{"compound": "V2NF", "space_group": "P2_1/c, #14", "method": "r²SCAN", "largest atomic moment [μB]": 1.72, "magnetisation [T]": 0.00, "lead of parallel spins over the best other order [meV per magnetic atom]": -456}
{"compound": "beryllium manganese fluoride (BeMnF4)", "space_group": "I-42m, #121", "method": "r²SCAN+U", "largest atomic moment [μB]": 4.33, "magnetisation [T]": 0.00, "lead of parallel spins over the best other order [meV per magnetic atom]": -10}
{"compound": "Eu2Hf2O5S2", "space_group": "I4/mmm", "method": "r²SCAN", "remark": "the magnetic order is undecided", "largest atomic moment [μB]": 6.21, "magnetisation [T]": 0.75, "size of the spin polarisation at Fermi level [%]": 98, "lead of parallel spins over the best other order [meV per magnetic atom]": 0.0}
{"compound": "TaMoO4", "space_group": "P-1", "method": "r²SCANh", "largest atomic moment [μB]": 1.35, "magnetisation [T]": 0.00}
{"compound": "Ni2O3 (nickel sesquioxide)", "space_group": "R-3c, #167", "method": "r²SCAN", "largest atomic moment [μB]": 1.47, "magnetisation [T]": 1.02}
{"compound": "BaRhO3 (barium rhodate)", "space_group": "P6_3/mmc, #194", "method": "r²SCAN", "remark": "the magnetic order is undecided", "largest atomic moment [μB]": 0.23, "magnetisation [T]": 0.08, "size of the spin polarisation at Fermi level [%]": 57, "lead of parallel spins over the best other order [meV per magnetic atom]": 0.0}
{"compound": "Mo2ClF5", "space_group": "I4_1md, #109", "method": "r²SCAN+U", "largest atomic moment [μB]": 1.73, "magnetisation [T]": 0.00, "lead of parallel spins over the best other order [meV per magnetic atom]": -23}
{"compound": "iron manganese germanide (Fe2MnGe)", "space_group": "Fm-3m, #225", "method": "GGA-PBE", "largest atomic moment [μB]": 2.54, "magnetisation [T]": 0.00, "size of the spin polarisation at Fermi level [%]": 0.0, "lead of parallel spins over the best other order [meV per magnetic atom]": -14, "experiment": "Fe2MnGe (hexagonal DO19, P63/mmc): saturation moment per atom 1.212 μB (5 K, vibrating sample magnetometry)"}
{"compound": "Ca3ZnMnO6", "space_group": "R-3c", "method": "r²SCAN+U", "largest atomic moment [μB]": 2.58, "magnetisation [T]": 0.00, "lead of parallel spins over the best other order [meV per magnetic atom]": -6, "experiment": "ordered moment 2.36 μB (for Mn, at 5 K, by neutron diffraction, on a powder)"}
{"compound": "SrMnPdAs2", "space_group": "P4/mmm", "method": "r²SCAN", "largest atomic moment [μB]": 3.94, "magnetisation [T]": 0.00, "size of the spin polarisation at Fermi level [%]": 0.0, "lead of parallel spins over the best other order [meV per magnetic atom]": -370}
{"compound": "rubidium titanium fluoride (Rb4Ti3F12)", "space_group": "I4/mmm, #139", "method": "r²SCAN+U", "remark": "the magnetic order is undecided", "largest atomic moment [μB]": 1.00, "magnetisation [T]": 0.08, "size of the spin polarisation at Fermi level [%]": 99, "lead of parallel spins over the best other order [meV per magnetic atom]": -5.2}
{"compound": "Mn-Al compound Mn9Al", "space_group": "P2_1, #4", "method": "r²SCAN", "largest atomic moment [μB]": 3.71, "magnetisation [T]": 0.31, "size of the spin polarisation at Fermi level [%]": 16, "lead of parallel spins over the best other order [meV per magnetic atom]": -277}
{"compound": "lithium calcium osmium oxide (LiCa3OsO6)", "space_group": "R-3c, #167", "method": "r²SCAN", "largest atomic moment [μB]": 1.32, "magnetisation [T]": 0.00, "lead of parallel spins over the best other order [meV per magnetic atom]": -50, "experiment": "ordered moment 2.2 μB (for Os, neutron powder diffraction)"}
{"compound": "magnesium manganese silicide (Mg8Mn2Si5)", "space_group": "I4/m, #87", "method": "r²SCAN+rVV10", "largest atomic moment [μB]": 4.00, "magnetisation [T]": 0.00, "lead of parallel spins over the best other order [meV per magnetic atom]": -198}
{"compound": "Cs2AgRhCl6", "space_group": "P4/mmm", "method": "r²SCAN+rVV10", "remark": "the magnetic order is undecided", "largest atomic moment [μB]": 0.19, "magnetisation [T]": 0.01, "size of the spin polarisation at Fermi level [%]": 25, "lead of parallel spins over the best other order [meV per magnetic atom]": 4}
{"compound": "zinc chromium fluoride (ZnCrF6)", "space_group": "R-3, #148", "method": "r²SCAN+U", "largest atomic moment [μB]": 1.65, "magnetisation [T]": 0.24, "lead of parallel spins over the best other order [meV per magnetic atom]": 1}